DFT results

| formula | symmetry | system | experimental value | theory | remark | result |
|---|---|---|---|---|---|---|
| Co₂ZnGe | Cmmm, No. 65 | - | - | MACE-MPA-0 (machine-learned potential) | - | atomic volume 11.9 Å³/atom |
| MoAlGe | P3₂12, No. 153 | - | - | DFT-LDA | - | average DOS within approximately ±0.2 eV of the Fermi level 0.599 states/eV per atom |
| Sc₆InBi₂S₃ | C2/m, No. 12 | - | - | DFT (PBEsol) | - | average DOS within approximately ±0.4 eV of the Fermi level 0.614 states/eV per atom; Voigt–Reuss–Hill shear modulus 29.23 GPa; E_VRH 78.32 GPa; Poisson's ratio from the Hill-averaged bulk and shear moduli 0.340; aggregate compressional wave velocity V_P 4.482 km s⁻¹; shear sound speed (polycrystalline) 2.208 km s⁻¹ |
| BeCuAlSe3 | Cm | - | - | PET-OMAD-S (machine-learned potential) | - | Voigt–Reuss–Hill shear modulus 32.58 GPa; E_VRH 84.75 GPa; Poisson's ratio from the Hill-averaged bulk and shear moduli 0.301; aggregate compressional wave velocity V_P 4.923 km s⁻¹; shear sound speed (polycrystalline) 2.628 km s⁻¹; Debye temperature from elastic constants 323.4 K |
| Ga₂S₂Te | Cc, No. 9 | -1.5% uniaxial strain along [100] | - | evGW0@PBEsol | - | calculated band gap E_g 2.94 eV |
| fcc iridium | - | -1.5% uniaxial strain along [111] | - | DFT-LDA | - | (ρλ)_ab 3.614 10⁻¹⁶ Ω m²; product of resistivity and electron mean free path along the c direction 3.792 10⁻¹⁶ Ω m²; strain energy 6.877 meV per atom; σ_uniaxial (tensile > 0) -10.53 GPa |
| ScCdInO₄ | R3m, No. 160 | - | - | MACE-MPA-0 (machine-learned potential) | - | Voigt–Reuss–Hill shear modulus 34.96 GPa; E_VRH 96.10 GPa; C11 192.0 GPa; C12 119.5 GPa; C13 80.62 GPa; C33 205.3 GPa |
| YCu₃Ge | P4mm, No. 99 | - | - | WC | - | average DOS within approximately ±0.2 eV of the Fermi level 0.490 states/eV per atom |
| BaY₃Pd | Pm3̄m, No. 221 | - | - | r2SCAN meta-GGA | - | atomic volume 35.4 Å³/atom |
| Ni2As | Fm-3m | - | - | AM05 | - | ΔE_f -0.18 eV/atom |
| zircon-type hafnium orthosilicate | - | -1.5% biaxial strain in the (001) plane | unstrained HfSiO4 (I41/amd): highest zone-centre phonon = 1018 cm⁻¹ (Raman spectroscopy) | r2SCAN meta-GGA | without LO-TO splitting | maximum zone-center phonon frequency (no LO-TO splitting) 1048 cm⁻¹ |
| Sc2BN3 | C2/m | - | - | HSE06 hybrid DFT | without LO-TO splitting | maximum zone-center phonon frequency (no LO-TO splitting) 1077 cm⁻¹ |
| ZnO | P63mc | +0.5% biaxial strain in the (11-20) plane | - | HSE06 hybrid DFT | - | atomic volume 12.0 Å³/atom |
| Ta₃Ir₄Cu | Pmmm, No. 47 | - | - | HISS | - | atomic volume 15.0 Å³/atom |
| Ag4SnSb | P4/mmm | - | - | HISS+SOC | - | calculated band gap E_g 0.00 eV |
| AlB2-type zirconium diboride | P6/mmm, No. 191 | -1.6% uniaxial strain along [1-100] | - | DFT (PBEsol) | - | calculated band gap E_g 0.00 eV |